Computed values

WPd2NiGe2 (P-4m2) was studied in PET-OMat-S (machine-learned potential) (remark: without LO-TO splitting), where its maximum zone-center phonon frequency (no LO-TO splitting) equals 249 cm-1. Within PBEsol, CuFeO$_{2}$ (cuprous ferrite) (C2/m, #12) (+2.4% biaxial strain parallel to (001)) is found to have a longest center-to-vertex distance in the O coordination polyhedron of 2.075 angstrom and a relative change in the (001) interplanar spacing of -1.240 %. As measured, PbTiO3 (P4mm) has a refractive index of 2.668 (ceramic, at 633 nm). cubic lead titanate was studied in evGW0@r2SCAN, where its strong-absorption onset (α = 10 μm⁻¹) equals 4.375 eV, its reflectance (589 nm) equals 19.82 %, its refractive index n (λ = 589 nm) equals 2.605, its extinction coefficient k at 589 nm equals 0.000, its refractive index n (λ = 193 nm) equals 2.505 and its extinction coefficient k at 193 nm equals 1.374. Within OFR2, YAlSi$_{2}$ (P$\bar{3}$m1, #164) is found to have a density of states within about 0.2 eV of the Fermi energy of 0.277 states/eV per atom. When unstrained Li2O (Fm-3m) is measured, the band gap is 8.0 eV. Within r2SCAN0, Li$_{2}$O (lithium oxide) (Pnma, #62) (+1.5% strain applied along the [001] axis) is found to have a calculated energy gap of 8.77 eV. Within r2SCAN, SrIr3Ga2 (P6/mmm) is found to have a unit cell dimension a of 5.612 angstrom, a unit-cell edge length c of 3.906 angstrom, a density of 12.53 g/cm³, a mean distance to the closest neighbouring atom of 2.655 angstrom, a minimum first-shell coordination distance d$_{min}$ of Ga of 2.537 angstrom and a longest center-to-vertex distance in the Ga coordination polyhedron of 2.537 angstrom. Within HSE06, YSc$_{2}$Si$_{4}$ (Immm, #71) (remark: without LO-TO splitting) is found to have a maximum zone-center phonon frequency (no LO-TO splitting) of 466 cm-1. CaAuSb (P6$_{3}$mc, #186) was studied in PET-OMat-S (machine-learned potential) (remark: without LO-TO splitting), where its maximum zone-center phonon frequency (no LO-TO splitting) equals 190 cm-1. BaMg$_{2}$Ag$_{4}$ (I4/mmm, #139) was studied in PBEsol, where its V/N equals 21.5 A^3/atom. FeRh$_{4}$CuGa$_{2}$ (P4/mmm, #123) was studied in r2SCAN, where its unit cell dimension a equals 4.215 angstrom, its unit-cell edge length c equals 5.968 angstrom, its density equals 10.50 g/cm³ and its mean distance to the closest neighbouring atom equals 2.580 angstrom. Au$_{3}$Cd$_{4}$ (I4/mmm, #139) was studied in PET-OMat-S (machine-learned potential), where its min. optical phonon freq. at Γ (imag. as negative) equals 29.33 cm-1. Within PBEsol, FeRh$_{2}$In$_{3}$ (P4/mmm, #123) (remark: not the ground state) is found to have a C$_{13}$ of 120.1 GPa, a C$_{33}$ of 149.6 GPa, a C$_{44}$ of 82.31 GPa, a largest local spin magnetic moment μ$_{spin}$ of 2.205 μ_B and a Hill-averaged Poisson ratio of 0.340. In experiments on Au3Cu (Pm-3m), the volume is 17.07 Å³/atom (diffraction). Au$_{3}$Cu (Imm2, #44) was studied in PBEsol, where its V/N equals 15.8 A^3/atom. Measurements on unstrained Mn2Ga5 (κ, Hg5Mn2 type, P4/mbm) find a = 8.8, c = 2.69 Å. Mn2Ga5 (P4/mbm) (+1.2% biaxial strain in the (110) plane) was studied in PBEsol, where its unit cell dimension a equals 8.677 angstrom, its unit-cell edge length c equals 2.680 angstrom, its density equals 7.547 g/cm³, its mean distance to the closest neighbouring atom equals 2.590 angstrom, its minimum first-shell coordination distance d$_{min}$ of Ga equals 2.551 angstrom and its longest center-to-vertex distance in the Ga coordination polyhedron equals 2.845 angstrom. NiPtCo6 (P4/nmm) was studied in PBEsol, where its V/N equals 11.0 A^3/atom. Within PBEsol+DMFT, TiRu$_{2}$Al$_{5}$ (Pmmm, #47) is found to have a largest long-lived d-shell local moment in the paramagnetic state of 0.098 μ_B, a maximum instantaneous local moment of a d shell of 1.594 μ_B and a m*/m$_{band}$ of 1.091. Within AK13, LuBiO4 (P21/c) (-0.5% uniaxial strain along [001]) is found to have a calculated minimum direct energy gap of 1.540 eV. ZrMn$_{2}$P$_{2}$ (I4/mmm, #139) was studied in SevenNet-l3i5 (machine-learned potential) (remark: doubtful: it relaxed to a cell whose proportions differ from the given one's by over 8%), where its formation energy per atom equals -0.87 eV per atom. Within HSE06, C$_{20}$H$_{14}$MnS$_{10}$ (P$\bar{1}$, #2) is found to have a largest local spin magnetic moment μ$_{spin}$ of 3.817 μ_B. Ag2 Ir4 Mo1 Ti1 (P4̄m2, #115) was studied in r2SCAN, where its density of states within about 0.2 eV of the Fermi energy equals 0.610 states/eV per atom. Ag$_{3}$Cu$_{7}$ (C2/m, #12) was studied in vdW-DF, where its density of states within about 0.2 eV of the Fermi energy equals 0.270 states/eV per atom. Ge$_{7}$C (Pmm2, #25) (+2% biaxial strain parallel to (010)) was studied in PET-OMat-S (machine-learned potential), where its V/N equals 21.1 A^3/atom. Within PBEsol, Sn$_{2}$Si$_{4}$GeC (Pm, #6) ([001], [010] shear strain component = +3.38%) is found to have a calculated energy gap of 0.00 eV. Within HSE06, CaMnZnF$_{6}$ (P312, #149) is found to have a largest local spin magnetic moment μ$_{spin}$ of 4.647 μ_B. Within r2SCAN, Au2CdGeS4 (Pmn21) is found to have an electron effective mass of 0.49 m_0. Ta$_{4}$CrMn$_{3}$ (P4/mmm, #123) was studied in PET-OMat-S (machine-learned potential), where its bulk modulus equals 226 GPa. Within PET-OMat-S (machine-learned potential), CrTi$_{5}$HfN$_{7}$ (R3m, #160) (remark: without LO-TO splitting) is found to have a maximum zone-center phonon frequency (no LO-TO splitting) of 576 cm-1. MgAg2HfSe4 (I-4) was studied in PET-OMat-S (machine-learned potential) (remark: without LO-TO splitting), where its maximum zone-center phonon frequency (no LO-TO splitting) equals 257 cm-1. beta-PbO (Pbcm) (at 1 GPa) was studied in v2-sregTM, where its electron effective mass equals 0.31 m_0. Fe3Pt2Pd5 (P4/mmm) was studied in LDA, where its net spin moment equals 1.06 μB/atom. V5Al4 (I4/mmm) was studied in MACE-MPA-0 (machine-learned potential) (remark: without LO-TO splitting), where its maximum zone-center phonon frequency (no LO-TO splitting) equals 301 cm-1. InAl4P4As (R3m) was studied in PET-OMat-S (machine-learned potential), where its C$_{44}$ equals 36.35 GPa, its Hill-averaged Poisson ratio equals 0.265, its theoretical Vickers hardness (H$_{v}$, empirical model) equals 6.221 GPa, its longitudinal wave velocity of the polycrystalline aggregate equals 6.422 km/s, its v$_{t}$ (polycrystal) equals 3.632 km/s and its Debye temperature from elastic constants equals 426.5 K.